Relaxed structures from a DFT study of Te on Se's site in As2Se3 (P21/c)

They can include metastable forms and reference structures, such as a clean host or a free molecule. Learned potentials proposed many of the starting structures, and made any amorphous part.

A periodic cell (As24Se35Te, charge -2), relaxed in r2SCAN+rVV10 with forces of up to 0.11 eV/Å left:
60
Lattice="0 9.9959 0 0.1042 0 12.0943 12.9675 0 0.0064" pbc="T T T"
As 3.659 6.759 0.069
As 8.026 6.811 0.125
As 12.343 6.766 0.146
Se 0.022 8.796 1.21
Se 4.337 8.801 1.16
Se 8.669 8.835 1.212
Se 2.094 2 1.496
Se 6.334 2.002 1.469
Se 10.677 1.966 1.492
Se 2.17 5.822 1.818
Se 6.516 5.898 1.824
Se 10.779 5.906 1.834
As 1.577 7.922 2.846
As 5.888 8.009 2.819
As 10.254 8.018 2.884
As 9.291 2.974 3.23
As 0.758 3.104 3.208
As 4.882 3.068 3.17
Se 4.389 0.913 4.23
Se 8.607 0.888 4.227
Se 0.278 0.818 4.441
Te 12.969 6.802 4.639
Se 4.482 7.03 4.551
Se 8.85 7.023 4.623
Se 6.486 3.84 4.82
Se 2.346 3.868 4.768
Se 10.879 3.685 4.883
As 7.092 1.797 5.922
As 11.59 1.626 5.966
As 2.899 1.709 5.962
As 5.801 8.381 6.143
As 10.296 8.23 6.209
As 1.589 8.308 6.212
Se 6.477 6.303 7.215
Se 10.901 6.171 7.307
Se 2.175 6.146 7.357
Se 8.548 3.009 7.494
Se 12.903 2.999 7.545
Se 4.325 3.079 7.49
Se 4.167 9.206 7.674
Se 0.077 9.089 7.928
Se 8.748 9.103 7.902
As 3.761 6.887 8.928
As 8.071 7.002 8.87
As 12.513 6.933 8.954
As 7.154 1.999 9.227
As 2.9 2.122 9.197
As 11.534 2.008 9.297
Se 6.618 4.103 10.272
Se 10.899 4.111 10.3
Se 2.333 4.22 10.261
Se 2.373 7.985 10.613
Se 6.712 8.024 10.617
Se 11.069 7.99 10.643
Se 0.15 1.221 10.922
Se 4.427 1.222 10.855
Se 8.734 1.165 10.876
As 5.065 3.237 11.965
As 9.375 3.184 11.982
As 0.838 3.252 12.024

A periodic cell (As48Se71Te, charge -2), relaxed in r2SCAN+rVV10:
120
Lattice="0.1042 9.9959 12.0943 -0.1042 9.9959 -12.0943 -12.9675 9.9959 -0.0064" pbc="T T T"
Se -2.473 12.001 -10.61
Se -6.491 15.861 -10.3
As -11.366 17.972 -9.254
As -3.891 12.998 -8.886
Se -4.485 10.875 -7.904
Se -0.136 10.883 -7.909
Se -8.443 16.937 -7.514
Se -12.779 16.989 -7.517
Se -6.654 13.775 -7.225
Se -2.325 13.77 -7.209
As -5.998 11.709 -6.177
As -1.638 11.714 -6.181
As -10.211 21.668 -6.184
As -2.762 8.254 -5.931
As -11.335 18.202 -5.944
As -6.946 18.239 -5.934
Se -2.103 6.208 -4.869
Se -10.72 16.165 -4.853
Se -6.418 16.112 -4.764
Se -2.315 16.296 -4.821
Se -4.583 12.924 -4.605
Se -8.947 12.974 -4.585
Se -0.242 12.963 -4.61
Se -8.861 22.971 -4.595
Se -4.566 19.23 -4.43
Se -8.527 19.066 -4.252
Se -4.28 9.099 -4.213
Se -12.855 19.086 -4.235
As -4.885 6.981 -3.216
As -0.515 6.991 -3.216
As -9.095 16.948 -3.224
As -0.69 16.976 -3.203
As -4.874 16.81 -3.133
As -1.649 11.967 -2.873
As -10.272 21.965 -2.875
As -5.928 21.993 -2.875
As -10.349 11.981 -2.841
As -6.008 12.008 -2.844
Se -2.242 14.086 -1.893
Se -10.885 24.071 -1.861
Se -2.264 4.123 -1.811
Se -10.92 14.099 -1.831
Se -6.588 14.13 -1.846
Se -6.281 8.005 -1.501
Se -1.942 8.009 -1.511
Se -10.529 17.976 -1.507
Se -6.317 17.924 -1.448
Se -2.023 17.984 -1.423
Se -0.117 1.21 -1.193
Se -8.775 11.175 -1.193
Se -4.409 11.217 -1.212
Se -0.061 11.181 -1.223
Se -8.697 21.174 -1.212
Se -4.382 21.178 -1.193
As -12.422 23.225 -0.152
As -3.776 3.229 -0.108
As -12.427 13.237 -0.109
As -8.086 13.211 -0.11
As -3.756 13.265 -0.145
As -8.087 23.215 -0.126
As -4.886 6.766 0.093
As -0.561 6.773 0.093
As -4.949 16.718 0.127
As -9.141 16.751 0.097
As -0.575 16.76 0.118
As -9.189 26.743 0.118
Se -12.885 18.806 1.146
Se -8.554 8.782 1.205
Se -4.27 8.814 1.153
Se -8.59 18.796 1.208
Se -4.272 18.764 1.208
Se -12.853 28.785 1.197
Se -6.653 12.003 1.448
Se -2.381 12.036 1.446
Se -11.013 11.995 1.464
Se -11.05 21.983 1.462
Se -6.71 21.977 1.484
Se -2.092 5.918 1.804
Se -10.706 15.885 1.789
Se -10.708 25.856 1.816
Se -6.432 15.869 1.909
Se -2.054 15.874 1.857
As -2.697 8.03 2.827
As -11.319 17.976 2.8
As -2.671 17.997 2.838
As -6.971 7.958 2.871
As -7.021 17.995 2.871
As -12.378 13.009 3.215
As -8.003 13.03 3.218
As -3.808 13.105 3.161
As -12.471 23.001 3.181
As -8.12 22.996 3.204
Se -8.562 10.862 4.236
Se -0.108 10.903 4.214
Se -8.753 20.88 4.2
Se -4.245 10.905 4.259
Se -4.103 7.024 4.538
Te -12.911 16.838 4.603
Se -8.447 17.03 4.609
Se -4.072 17.028 4.592
Se -6.414 13.801 4.811
Se -2.213 13.865 4.795
Se -10.883 23.797 4.836
Se -10.783 13.736 4.876
As -1.647 11.791 5.912
As -10.259 21.756 5.919
As -5.765 11.655 5.954
As -2.845 8.438 6.148
As -11.393 18.28 6.241
As -7.029 18.258 6.175
Se -6.358 16.199 7.213
Se -10.71 16.225 7.261
Se -4.435 13.046 7.525
Se -0.201 13.025 7.503
Se -8.508 19.093 7.926
Se 0.069 9.129 7.951
As -9.107 16.973 8.907
As -1.592 12.017 9.234
Se -6.455 14.086 10.267
Se -10.508 17.969 10.637

A periodic cell (As48Se71Te, charge -1, atomic moments summing to 0.5 μB), relaxed in r2SCAN+rVV10:
120
Lattice="0.1042 9.9959 12.0943 -0.1042 9.9959 -12.0943 -12.9675 9.9959 -0.0064" pbc="T T T"
Se -2.525 12.017 -10.622
Se -6.471 15.885 -10.262
As -11.37 18.011 -9.255
As -3.94 13.012 -8.893
Se -4.532 10.892 -7.898
Se -0.196 10.891 -7.896
Se -12.784 17.008 -7.528
Se -8.453 17.004 -7.524
Se -6.684 13.797 -7.236
Se -2.37 13.786 -7.219
As -6.036 11.745 -6.172
As -1.703 11.734 -6.172
As -10.327 21.701 -6.175
As -2.749 8.25 -5.93
As -11.385 18.237 -5.935
As -7.044 18.244 -5.94
Se -2.098 6.196 -4.885
Se -10.734 16.186 -4.881
Se -6.398 16.193 -4.864
Se -2.128 16.194 -4.811
Se -8.958 12.982 -4.584
Se -4.633 12.983 -4.582
Se -0.305 12.971 -4.582
Se -8.948 22.961 -4.582
Se -4.256 9.092 -4.205
Se -12.896 19.09 -4.214
Se -8.561 19.089 -4.223
Se -4.264 19.108 -4.206
As -4.857 6.972 -3.209
As -0.526 6.974 -3.219
As -9.148 16.967 -3.227
As -4.832 16.975 -3.196
As -0.537 16.967 -3.163
As -10.361 11.972 -2.855
As -6.042 11.979 -2.853
As -10.361 21.96 -2.853
As -6.041 21.969 -2.854
As -1.723 11.981 -2.849
Se -10.953 24.084 -1.854
Se -2.307 4.1 -1.848
Se -10.942 14.097 -1.849
Se -6.627 14.103 -1.849
Se -2.306 14.107 -1.847
Se -6.255 7.995 -1.488
Se -1.945 7.983 -1.501
Se -10.553 17.97 -1.5
Se -6.261 17.973 -1.468
Se -1.943 17.977 -1.441
Se -0.135 1.209 -1.186
Se -8.78 11.195 -1.194
Se -4.466 11.195 -1.197
Se -0.147 11.195 -1.195
Se -8.784 21.189 -1.192
Se -4.465 21.198 -1.19
As -3.818 3.257 -0.127
As -8.133 13.248 -0.131
As -3.816 13.245 -0.128
As -12.45 13.252 -0.128
As -12.463 23.24 -0.13
As -8.144 23.244 -0.128
As -0.553 6.746 0.093
As -4.867 6.754 0.113
As -9.135 16.742 0.082
As -4.86 16.741 0.125
As -0.533 16.743 0.138
As -9.169 26.741 0.126
Se -12.848 18.794 1.123
Se -8.52 8.803 1.191
Se -4.235 8.808 1.173
Se -8.524 18.791 1.168
Se -4.214 18.794 1.189
Se -12.846 28.795 1.189
Se -11.06 12.011 1.472
Se -6.733 12.013 1.463
Se -2.42 12.012 1.465
Se -11.068 22.001 1.462
Se -6.746 22.01 1.468
Se -2.066 5.907 1.813
Se -10.659 15.888 1.79
Se -10.678 25.88 1.841
Se -6.367 15.895 1.853
Se -2.039 15.892 1.863
As -6.939 8.016 2.843
As -2.636 8.044 2.826
As -11.267 18.004 2.772
As -6.962 18.019 2.847
As -2.635 18.019 2.848
As -12.457 13.016 3.208
As -8.144 13.013 3.194
As -3.823 13.033 3.192
As -12.482 23.015 3.185
As -8.158 23.014 3.196
Se -8.713 10.879 4.191
Se -4.412 10.901 4.206
Se -0.099 10.884 4.214
Se -8.745 20.89 4.2
Se -4.024 7.03 4.568
Te -12.842 16.854 4.572
Se -8.378 17.019 4.573
Se -4.048 17.016 4.575
Se -2.242 13.795 4.843
Se -10.902 23.791 4.836
Se -10.879 13.765 4.884
Se -6.57 13.795 4.852
As -5.924 11.739 5.92
As -1.607 11.732 5.924
As -10.256 21.737 5.918
As -2.633 8.272 6.178
As -11.303 18.273 6.222
As -6.975 18.252 6.167
Se -6.329 16.196 7.22
Se -10.642 16.212 7.267
Se -4.529 12.984 7.513
Se -0.202 12.979 7.514
Se -12.803 19.11 7.933
Se -8.467 19.095 7.897
As -9.049 16.969 8.913
As -1.61 11.974 9.241
Se -6.535 14.095 10.242
Se -10.466 17.98 10.63

A periodic cell (As48Se71Te, charge +1, atomic moments summing to 0.7 μB), relaxed in r2SCAN+rVV10:
120
Lattice="0.1042 9.9959 12.0943 -0.1042 9.9959 -12.0943 -12.9675 9.9959 -0.0064" pbc="T T T"
Se -2.503 12.014 -10.628
Se -6.489 15.902 -10.221
As -11.405 18.01 -9.228
As -3.916 13.01 -8.896
Se -4.509 10.894 -7.903
Se -0.179 10.891 -7.895
Se -12.819 17.008 -7.499
Se -8.492 17.008 -7.491
Se -6.655 13.797 -7.237
Se -2.344 13.786 -7.224
As -6.013 11.747 -6.177
As -1.685 11.735 -6.17
As -10.322 21.72 -6.174
As -2.776 8.244 -5.908
As -11.416 18.236 -5.909
As -7.093 18.245 -5.904
Se -2.135 6.19 -4.854
Se -10.778 16.182 -4.854
Se -6.451 16.194 -4.842
Se -2.166 16.205 -4.804
Se -8.939 12.976 -4.586
Se -4.611 12.983 -4.59
Se -0.285 12.98 -4.588
Se -8.929 22.963 -4.586
Se -4.284 9.09 -4.182
Se -12.926 19.086 -4.186
Se -8.608 19.086 -4.183
Se -4.307 19.096 -4.153
As -4.879 6.974 -3.187
As -0.561 6.973 -3.19
As -9.195 16.963 -3.198
As -4.894 16.979 -3.162
As -0.571 16.972 -3.14
As -10.343 11.968 -2.851
As -6.014 11.978 -2.856
As -1.695 11.979 -2.854
As -10.34 21.959 -2.854
As -6.021 21.967 -2.853
Se -2.296 4.094 -1.853
Se -10.936 14.084 -1.854
Se -6.612 14.091 -1.857
Se -2.285 14.093 -1.852
Se -10.93 24.074 -1.855
Se -6.282 7.988 -1.456
Se -1.977 7.984 -1.466
Se -10.604 17.961 -1.465
Se -6.316 17.976 -1.428
Se -1.977 17.971 -1.413
Se -0.122 1.202 -1.179
Se -8.761 11.194 -1.189
Se -4.432 11.196 -1.198
Se -0.119 11.191 -1.195
Se -8.761 21.184 -1.19
Se -4.444 21.192 -1.185
As -3.803 3.25 -0.124
As -12.445 13.247 -0.124
As -8.117 13.243 -0.13
As -3.8 13.246 -0.131
As -12.444 23.234 -0.133
As -8.125 23.234 -0.125
As -4.887 6.754 0.137
As -0.58 6.751 0.123
As -9.185 16.734 0.111
As -4.909 16.742 0.156
As -0.562 16.738 0.164
As -9.192 26.733 0.153
Se -8.561 8.797 1.209
Se -4.27 8.81 1.198
Se -12.877 18.797 1.155
Se -8.591 18.786 1.199
Se -4.255 18.793 1.21
Se -12.882 28.787 1.207
Se -11.043 12.012 1.466
Se -6.714 12.011 1.459
Se -2.401 12.011 1.46
Se -11.045 21.995 1.456
Se -6.723 22 1.465
Se -10.709 15.873 1.825
Se -2.093 5.921 1.859
Se -6.413 15.895 1.884
Se -2.075 15.897 1.885
Se -10.707 25.889 1.873
As -11.293 17.991 2.794
As -6.98 8.021 2.871
As -2.677 8.047 2.856
As -7.012 18.014 2.87
As -2.672 18.016 2.87
As -12.444 13.01 3.206
As -8.125 13.009 3.194
As -3.806 13.017 3.196
As -12.455 22.998 3.188
As -8.13 23.009 3.195
Se -8.709 10.888 4.19
Se -4.399 10.9 4.191
Se -0.08 10.889 4.198
Se -8.723 20.892 4.19
Se -4.068 7.038 4.606
Te -12.878 16.857 4.61
Se -8.418 17.013 4.605
Se -4.079 17.011 4.601
Se -10.859 13.784 4.869
Se -6.55 13.797 4.857
Se -2.222 13.79 4.856
Se -10.879 23.786 4.85
As -5.909 11.748 5.917
As -1.589 11.741 5.924
As -10.234 21.74 5.915
As -2.682 8.268 6.212
As -7.001 18.24 6.189
As -11.324 18.255 6.254
Se -6.356 16.188 7.245
Se -10.659 16.2 7.282
Se -4.51 12.98 7.509
Se -0.188 12.976 7.513
Se -8.492 19.085 7.93
Se -12.827 19.093 7.979
As -9.067 16.971 8.938
As -1.595 11.973 9.248
Se -6.514 14.083 10.242
Se -10.491 17.967 10.659

A periodic cell (As48Se71Te), relaxed in r2SCAN+rVV10:
120
Lattice="0.1042 9.9959 12.0943 -0.1042 9.9959 -12.0943 -12.9675 9.9959 -0.0064" pbc="T T T"
Se -2.52 12.02 -10.615
Se -6.442 15.902 -10.239
As -11.355 18.021 -9.242
As -3.936 13.02 -8.893
Se -4.521 10.902 -7.897
Se -0.194 10.906 -7.891
Se -12.766 17.013 -7.521
Se -8.431 17.012 -7.519
Se -6.684 13.801 -7.22
Se -2.375 13.792 -7.21
As -6.033 11.747 -6.175
As -1.706 11.74 -6.169
As -10.328 21.71 -6.173
As -2.727 8.243 -5.916
As -11.364 18.237 -5.922
As -7.029 18.244 -5.925
Se -2.07 6.189 -4.877
Se -10.713 16.183 -4.88
Se -6.375 16.191 -4.878
Se -2.087 16.199 -4.835
Se -8.958 12.974 -4.574
Se -4.635 12.976 -4.575
Se -0.307 12.974 -4.574
Se -8.945 22.96 -4.574
Se -4.239 9.085 -4.195
Se -12.88 19.083 -4.205
Se -8.546 19.08 -4.207
Se -4.247 19.096 -4.179
As -4.829 6.967 -3.201
As -0.504 6.971 -3.205
As -9.134 16.962 -3.217
As -4.823 16.974 -3.191
As -0.511 16.967 -3.157
As -10.361 11.965 -2.845
As -6.041 11.969 -2.848
As -1.72 11.975 -2.849
As -10.354 21.958 -2.848
As -6.033 21.962 -2.845
Se -6.627 14.087 -1.852
Se -10.94 24.077 -1.853
Se -2.299 4.09 -1.846
Se -10.945 14.084 -1.849
Se -2.303 14.091 -1.847
Se -6.234 7.976 -1.476
Se -1.918 7.984 -1.489
Se -10.533 17.971 -1.492
Se -6.233 17.979 -1.463
Se -1.918 17.972 -1.438
Se -0.142 1.2 -1.16
Se -8.791 11.19 -1.17
Se -4.469 11.194 -1.177
Se -0.15 11.196 -1.179
Se -8.785 21.185 -1.174
Se -4.464 21.187 -1.169
As -3.814 3.249 -0.125
As -12.456 13.25 -0.123
As -8.138 13.245 -0.13
As -3.818 13.245 -0.128
As -12.456 23.238 -0.134
As -8.136 23.239 -0.129
As -4.833 6.755 0.129
As -0.519 6.761 0.109
As -9.12 16.75 0.099
As -4.841 16.744 0.137
As -9.146 26.739 0.143
As -0.512 16.741 0.153
Se -12.814 18.814 1.118
Se -8.494 8.803 1.18
Se -4.198 8.814 1.165
Se -8.489 18.801 1.162
Se -4.186 18.796 1.184
Se -12.822 28.794 1.181
Se -11.062 12.017 1.479
Se -6.737 12.018 1.47
Se -2.42 12.016 1.472
Se -11.063 22.004 1.468
Se -6.739 22.012 1.475
Se -2.032 5.929 1.84
Se -10.648 15.901 1.804
Se -6.353 15.903 1.86
Se -2.027 15.902 1.871
Se -10.663 25.898 1.861
As -6.921 8.026 2.85
As -2.606 8.06 2.833
As -11.241 18.019 2.776
As -6.94 18.022 2.853
As -2.617 18.022 2.857
As -12.459 13.026 3.212
As -8.145 13.017 3.201
As -3.821 13.024 3.203
As -12.47 23.01 3.196
As -8.148 23.019 3.2
Se -8.711 10.892 4.195
Se -4.408 10.906 4.198
Se -0.087 10.896 4.203
Se -8.733 20.9 4.195
Se -3.993 7.046 4.577
Te -12.808 16.861 4.57
Se -8.357 17.024 4.578
Se -4.024 17.013 4.581
Se -10.887 13.775 4.896
Se -6.577 13.8 4.873
Se -2.249 13.798 4.876
Se -10.903 23.793 4.869
As -5.921 11.749 5.921
As -1.599 11.745 5.923
As -10.248 21.742 5.916
As -2.611 8.266 6.199
As -6.95 18.242 6.179
As -11.268 18.253 6.243
Se -6.295 16.187 7.218
Se -10.597 16.197 7.255
Se -4.524 12.977 7.522
Se -0.201 12.973 7.525
Se -8.444 19.086 7.917
Se -12.781 19.09 7.959
As -9.013 16.968 8.92
As -1.605 11.967 9.256
Se -6.517 14.084 10.245
Se -10.437 17.969 10.637

A periodic cell (As48Se71Te, charge +2), relaxed in r2SCAN+rVV10:
120
Lattice="0.1042 9.9959 12.0943 -0.1042 9.9959 -12.0943 -12.9675 9.9959 -0.0064" pbc="T T T"
Se -2.54 12.004 -10.633
Se -6.508 15.907 -10.225
As -11.444 18.022 -9.249
As -3.967 12.999 -8.923
Se -4.527 10.894 -7.892
Se -0.217 10.898 -7.89
Se -12.866 17.015 -7.535
Se -8.533 17.017 -7.533
Se -6.711 13.782 -7.255
Se -2.409 13.788 -7.237
As -6.033 11.759 -6.174
As -1.717 11.755 -6.17
As -10.335 21.733 -6.183
As -2.813 8.264 -5.92
As -11.465 18.249 -5.947
As -7.158 18.267 -5.946
Se -1.848 16.368 -5.025
Se -2.172 6.209 -4.871
Se -10.824 16.178 -4.92
Se -6.528 16.192 -4.897
Se -8.973 12.994 -4.582
Se -4.636 13.01 -4.594
Se -0.311 13.013 -4.598
Se -8.955 22.976 -4.58
Se -4.319 9.101 -4.187
Se -12.96 19.094 -4.212
Se -8.662 19.085 -4.215
Se -4.362 19.078 -4.127
As -9.239 16.937 -3.281
As -4.877 6.982 -3.168
As -0.583 6.978 -3.217
As -5.01 16.935 -3.201
As -0.309 17.102 -3.093
As -6.023 11.989 -2.862
As -1.723 12.004 -2.868
As -10.364 21.952 -2.861
As -6.048 21.978 -2.861
As -10.368 12.002 -2.84
Se -6.624 14.099 -1.857
Se -2.277 14.123 -1.869
Se -2.323 4.125 -1.84
Se -10.969 14.111 -1.836
Se -10.927 24.067 -1.848
Se -6.306 7.998 -1.464
Se -1.952 8.002 -1.451
Se -1.916 17.948 -1.499
Se -10.659 17.95 -1.536
Se -6.345 17.973 -1.443
Se -0.182 1.209 -1.184
Se -8.792 11.207 -1.182
Se -4.437 11.217 -1.205
Se -0.164 11.191 -1.197
Se -8.79 21.152 -1.188
Se -4.465 21.194 -1.202
As -3.835 3.246 -0.133
As -12.49 13.236 -0.125
As -8.126 13.242 -0.131
As -3.804 13.264 -0.149
As -12.465 23.226 -0.145
As -8.146 23.195 -0.123
As -9.243 16.71 -0.024
As -0.577 6.732 0.11
As -4.914 6.758 0.131
As -0.565 16.7 0.166
As -4.927 16.756 0.152
As -9.208 26.717 0.166
Se -8.577 8.798 1.178
Se -4.288 8.828 1.156
Se -12.746 18.76 1.169
Se -4.25 18.812 1.154
Se -12.902 28.778 1.154
Se -9.015 18.745 1.417
Se -11.094 11.984 1.459
Se -6.724 12.017 1.459
Se -2.414 12.024 1.453
Se -6.757 21.928 1.458
Se -11.076 21.99 1.458
Se -10.691 15.687 1.683
Se -6.514 15.949 1.837
Se -2.098 5.958 1.852
Se -2.128 15.901 1.853
Se -10.747 25.891 1.866
As -11.075 17.851 2.634
As -7.007 8.036 2.848
As -2.703 8.098 2.815
As -2.689 18.034 2.841
As -7.07 18.016 2.9
As -12.481 12.999 3.193
As -8.142 13.001 3.188
As -3.813 13.032 3.185
As -12.479 23 3.183
As -8.165 22.956 3.174
Se -8.722 10.888 4.192
Se -4.408 10.917 4.193
Se -0.101 10.9 4.21
Se -8.74 20.858 4.231
Se -4.088 7.116 4.592
Se -4.119 17.041 4.56
Se -8.358 16.989 4.653
Se -2.245 13.829 4.848
Se -10.886 23.792 4.831
Se -10.9 13.782 4.859
Se -6.581 13.807 4.855
Te -0.146 6.817 5.023
As -5.932 11.767 5.913
As -1.602 11.795 5.922
As -10.279 21.764 5.927
As -2.793 8.455 6.164
As -6.947 18.269 6.233
As -11.276 18.305 6.287
Se -6.333 16.191 7.245
Se -10.585 16.224 7.27
Se -4.542 12.999 7.511
Se -0.206 13.025 7.519
Se -8.488 19.114 7.925
Se -12.664 19.23 8.039
As -9.003 16.988 8.947
As -1.63 12.018 9.235
Se -6.541 14.081 10.259
Se -10.479 17.973 10.644

A periodic cell (As48Se71Te, charge +2), relaxed in r2SCAN+rVV10:
120
Lattice="0.1042 9.9959 12.0943 -0.1042 9.9959 -12.0943 -12.9675 9.9959 -0.0064" pbc="T T T"
Se -2.524 11.997 -10.628
Se -6.459 15.897 -10.224
As -11.383 18.003 -9.253
As -3.957 12.985 -8.915
Se -4.518 10.877 -7.897
Se -0.215 10.882 -7.89
Se -12.811 17.01 -7.533
Se -8.483 17.011 -7.531
Se -6.693 13.757 -7.254
Se -2.395 13.772 -7.231
As -6.021 11.732 -6.171
As -1.705 11.739 -6.161
As -10.329 21.712 -6.174
As -2.749 8.263 -5.917
As -11.405 18.241 -5.948
As -7.111 18.266 -5.947
Se -1.795 16.354 -5.014
Se -2.125 6.205 -4.861
Se -10.768 16.167 -4.919
Se -6.486 16.189 -4.897
Se -8.957 12.968 -4.584
Se -4.629 12.991 -4.594
Se -0.299 13.008 -4.596
Se -8.945 22.957 -4.579
Se -4.258 9.1 -4.187
Se -12.885 19.081 -4.2
Se -8.604 19.077 -4.207
Se -4.3 19.062 -4.103
As -9.177 16.924 -3.284
As -4.826 6.981 -3.176
As -0.518 6.965 -3.214
As -4.974 16.926 -3.187
As -0.25 17.088 -3.091
As -6.014 11.976 -2.855
As -1.714 11.998 -2.862
As -10.359 21.948 -2.853
As -6.04 21.966 -2.851
As -10.355 11.986 -2.833
Se -6.617 14.086 -1.854
Se -2.267 14.118 -1.864
Se -2.313 4.113 -1.839
Se -10.953 14.099 -1.835
Se -10.93 24.064 -1.85
Se -6.258 7.987 -1.467
Se -10.587 17.926 -1.521
Se -1.866 17.929 -1.496
Se -1.878 7.98 -1.438
Se -6.302 17.973 -1.43
Se -0.159 1.205 -1.176
Se -8.775 11.193 -1.178
Se -4.413 11.215 -1.206
Se -0.147 11.185 -1.194
Se -8.78 21.154 -1.186
Se -4.451 21.188 -1.193
As -3.821 3.243 -0.123
As -12.473 13.239 -0.116
As -8.116 13.232 -0.123
As -3.796 13.264 -0.141
As -12.456 23.22 -0.136
As -8.136 23.196 -0.118
As -9.18 16.661 -0.019
As -4.871 6.747 0.129
As -0.489 6.725 0.12
As -4.864 16.742 0.142
As -0.509 16.686 0.164
As -9.161 26.699 0.152
Se -8.545 8.781 1.171
Se -4.262 8.822 1.163
Se -12.651 18.757 1.168
Se -4.201 18.8 1.158
Se -12.851 28.766 1.158
Se -8.899 18.722 1.372
Se -11.082 11.986 1.469
Se -6.717 11.998 1.462
Se -2.405 12.022 1.455
Se -6.743 21.922 1.455
Se -11.065 21.979 1.458
Se -10.615 15.697 1.729
Se -6.417 15.915 1.845
Se -2.024 5.964 1.854
Se -2.064 15.889 1.858
Se -10.692 25.873 1.86
As -10.952 17.895 2.628
As -6.967 8.027 2.838
As -2.658 8.1 2.805
As -2.626 18.025 2.836
As -6.981 17.989 2.891
As -12.476 12.989 3.205
As -8.133 12.985 3.196
As -3.806 13.018 3.196
As -8.155 22.936 3.179
As -12.467 22.982 3.192
Se -8.721 10.87 4.193
Se -4.408 10.9 4.191
Se -0.105 10.884 4.211
Se -8.734 20.833 4.22
Se -4.024 7.106 4.59
Se -8.296 16.978 4.633
Se -4.056 17.039 4.565
Se -10.867 23.766 4.837
Se -10.88 13.763 4.86
Se -6.566 13.786 4.862
Se -2.231 13.813 4.853
Te -0.137 6.799 5.016
As -5.922 11.744 5.922
As -1.596 11.776 5.931
As -10.264 21.732 5.928
As -2.736 8.443 6.174
As -6.898 18.259 6.222
As -11.261 18.294 6.262
Se -6.285 16.183 7.242
Se -10.563 16.215 7.252
Se -4.532 12.983 7.516
Se -0.195 13 7.526
Se -8.441 19.1 7.913
Se -12.613 19.218 8.038
As -8.976 16.977 8.923
As -1.621 12 9.248
Se -6.537 14.075 10.254
Se -10.435 17.959 10.634

A periodic cell (As24Se35Te, charge +2), relaxed in r2SCAN+rVV10 with forces of up to 0.10 eV/Å left:
60
Lattice="0 9.9959 0 0.1042 0 12.0943 12.9675 0 0.0064" pbc="T T T"
As 8.066 6.713 0.146
As 12.406 6.759 0.141
As 3.908 6.555 0.22
Se 8.568 8.867 1.102
Se 0.257 8.747 1.218
Se 4.422 8.688 1.196
Se 1.962 1.974 1.435
Se 6.311 1.923 1.458
Se 10.615 2.029 1.47
Se 2.296 5.764 1.842
Se 10.773 6.009 1.801
Se 6.646 5.862 1.891
As 1.928 7.938 2.778
As 10.185 8.166 2.763
As 6.046 7.996 2.879
As 4.875 2.928 3.156
As 0.587 3.001 3.151
As 9.196 3.041 3.181
Se 4.317 0.822 4.211
Se 8.632 0.929 4.198
Se 12.902 0.943 4.207
Te 0.17 6.855 4.628
Se 4.653 6.957 4.591
Se 8.918 7.103 4.552
Se 2.227 3.731 4.785
Se 6.404 3.777 4.833
Se 10.743 3.865 4.854
As 2.821 1.736 5.921
As 7.099 1.769 5.911
As 11.413 1.84 5.928
As 6.073 8.19 6.133
As 10.278 8.361 6.176
As 1.531 8.649 6.272
Se 1.723 6.29 6.586
Se 6.806 6.149 7.183
Se 10.832 6.283 7.287
Se 4.184 2.996 7.507
Se 8.496 3.012 7.499
Se 12.838 3.054 7.515
Se 4.436 8.943 7.824
Se 8.755 9.193 7.881
Se 12.988 9.259 8.009
As 8.327 7.024 8.848
As 12.49 7.062 8.901
As 2.791 1.95 9.231
As 7.105 2.005 9.222
As 11.42 2.057 9.244
As 4.609 7.038 9.236
Se 2.24 4.074 10.214
Se 6.521 4.087 10.274
Se 10.84 4.158 10.268
Se 6.678 8.052 10.503
Se 2.772 7.812 10.594
Se 11.14 8.052 10.686
Se 4.36 1.142 10.891
Se 8.714 1.213 10.854
Se 12.962 1.225 10.925
As 0.7 3.261 11.934
As 5.01 3.166 11.97
As 9.318 3.242 11.961

A periodic cell (As24Se35Te, charge -2), relaxed in r2SCAN+rVV10 with forces of up to 0.11 eV/Å left:
60
Lattice="0 9.9959 0 0.1042 0 12.0943 12.9675 0 0.0064" pbc="T T T"
As 3.746 6.789 0.105
As 8.028 6.753 0.142
As 12.251 6.758 0.076
Se 12.972 8.801 1.125
Se 4.392 8.812 1.203
Se 8.626 8.79 1.228
Se 1.965 2.008 1.477
Se 6.319 1.97 1.486
Se 10.71 2.006 1.488
Se 10.769 5.828 1.844
Se 2.206 5.886 1.775
Se 6.485 5.876 1.843
As 1.574 7.994 2.752
As 10.19 7.941 2.892
As 5.943 7.984 2.879
As 0.527 3.047 3.196
As 4.952 2.989 3.232
As 9.319 3.081 3.184
Se 4.299 0.881 4.222
Se 12.954 0.891 4.234
Se 8.899 0.786 4.447
Te 13.001 6.848 4.567
Se 4.527 6.988 4.608
Se 8.81 6.962 4.619
Se 10.863 3.85 4.772
Se 6.568 3.68 4.873
Se 2.126 3.809 4.856
As 2.77 1.755 5.917
As 7.248 1.618 5.963
As 11.449 1.679 5.954
As 5.997 8.192 6.171
As 10.239 8.317 6.172
As 1.486 8.368 6.212
Se 6.617 6.138 7.25
Se 10.798 6.109 7.342
Se 2.192 6.302 7.251
Se 4.2 2.991 7.492
Se 12.912 3.039 7.477
Se 8.558 2.973 7.554
Se 12.797 9.186 7.744
Se 4.483 9.088 7.875
Se 8.71 9.079 7.884
As 8.199 6.918 8.917
As 12.347 6.897 8.922
As 3.831 6.993 8.876
As 2.795 1.992 9.227
As 11.503 2.086 9.193
As 7.165 1.988 9.291
Se 10.915 4.186 10.245
Se 2.253 4.1 10.263
Se 6.543 4.103 10.286
Se 2.445 8.009 10.604
Se 6.758 7.97 10.619
Se 10.963 7.982 10.616
Se 4.358 1.159 10.895
Se 8.741 1.202 10.929
Se 13.046 1.212 10.856
As 0.698 3.234 11.958
As 5.023 3.189 11.973
As 9.442 3.238 12.014
